Calculations on davemaoite (CaSiO3) (Pm-3m, #221) (-1.5% equibiaxial strain in (001)) with HSE yield a volume of 8.9 Å³/atom. In the lab, unstrained CaSiO3 (P-1) shows a volume of 12.56 Å³/atom (diffraction).

Calculations on Ti2CuAl2 (I4mm, #107) (+2% equibiaxial strain in (001)) with PET-MAD-S 1.6 (machine-learned potential) yield a volume of 15.2 Å³/atom.

With HSE, we obtain for V4TiC5 (R-3m, #166) (at p = 1.5 GPa) a volume of 8.9 Å³/atom.

Calculations on VS (I4_1md, #109) with r²SCAN yield a volume of 13.2 Å³/atom. In experiments on VS (P63/mmc), the volume is 14.21 Å³/atom (diffraction).

With r²SCAN, we obtain for Zn2SnGeAs4 (C2) a volume of 23.9 Å³/atom.

Calculations on Hf4MoSi3 (I4/mcm, #140) with SevenNet-0 (machine-learned potential) yield a volume of 17.3 Å³/atom.

With GGA-PBEsol, we obtain for Nb12InAl3 (Pmmm) (+0.75% uniaxial strain along [010]) a volume of 17.3 Å³/atom.

With GGA-PBEsol, we obtain for Y6In3O2 (I4/mmm) (+0.8% biaxial strain in the (001) plane) a volume of 24.0 Å³/atom.

With GGA-PBEsol, we obtain for Pb2Zr3O8 (C2/m) a volume of 15.6 Å³/atom.

With r²SCAN, we obtain for Cs2AuBi (Cmcm, #63) a volume of 44.7 Å³/atom.

Calculations on Ni2Co4Al3 (P-3m1, #164) with r²SCAN yield a volume of 11.6 Å³/atom.

Calculations on MgGe2O5 (P-1, #2) with r²SCAN yield a volume of 10.1 Å³/atom.

With PET-OMat-S (machine-learned potential), we obtain for Hf6CoGa2 (P-62m, #189) a volume of 19.3 Å³/atom.

With r²SCAN, we obtain for Cs4Ag2AsSb (Amm2, #38) a volume of 39.9 Å³/atom.

Calculations on Sc3Cu (Cmcm, #63) with r²SCAN yield a volume of 21.3 Å³/atom.

With GGA-PBEsol, we obtain for CdZn3S2Te2 (R3m, #160) a volume of 24.7 Å³/atom.

With LDA, we obtain for TaS2 (R3m, #160) (at p = 6 GPa) a volume of 16.7 Å³/atom. In experiments on TaS2 (Fmm2) at ambient pressure, the volume is 35.06 Å³/atom (diffraction).

With PET-MAD-S 1.6 (machine-learned potential), we obtain for MgGaAlSe2TeS (P1) (P1 order with 50% unlike pairs) a volume of 26.3 Å³/atom.

With GGA-PBEsol, we obtain for InGa3Al2As2Sb4 (P1) a volume of 27.6 Å³/atom.

Calculations on V4Al3 (I4/mmm, #139) with PET-OMAD-S (machine-learned potential) yield a volume of 14.1 Å³/atom.

With r²SCAN+D3(BJ), we obtain for C18H14O2S2 (P-1, #2) a volume of 10.2 Å³/atom. In the lab, it shows a volume of 10.94 Å³/atom (293 K, diffraction).

Calculations on Mg8SSe7 (P3m1) (-1.5% biaxial strain in the (0001) plane) with r²SCAN yield a volume of 25.3 Å³/atom.

With SOGGA11, we obtain for V7Ru (I4/mmm, #139) (uniaxial strain ∥ [001]: -1.5%) a volume of 13.9 Å³/atom.

Calculations on A15 Ta3Sn with MACE-MPA-0 (machine-learned potential) yield a volume of 18.6 Å³/atom. As measured, Ta3Sn (Pm-3n) has a volume of 18.36 Å³/atom (diffraction).

Calculations on Ga2Al4N3P3 (Cm) (-2% biaxial strain in the (100) plane) with HSE yield a volume of 14.6 Å³/atom.

Calculations on Zn4In2AsPN8 (Pm) with HSE yield a volume of 12.0 Å³/atom.

Calculations on Bi2TeO6 (Cmce, #64) (uniaxial strain ∥ [010]: -1%) with r²SCAN yield a volume of 13.3 Å³/atom.

Calculations on La4GePTe2 (Imma, #74) (Imma-ordered, unlike-pair fraction 46%) with r²SCAN yield a volume of 31.9 Å³/atom.

Calculations on CsCl-type CsBr (Pm-3m) (-2.4% biaxial strain in the (110) plane) with PET-OMAD-S (machine-learned potential) yield a volume of 36.9 Å³/atom.

With optB86b-vdW, we obtain for cubic perovskite SrNbO3 (at p = 15 GPa) a volume of 12.5 Å³/atom. When SrNbO3 (Pnma) at ambient pressure is measured, the volume is 13.07 Å³/atom (diffraction).

With HISS, we obtain for Cu2UF6 (P321, #150) a volume of 12.6 Å³/atom.

With rVV10, we obtain for Si2HCl5 (P2_1/c, #14) (at p = 1 GPa) a volume of 23.5 Å³/atom.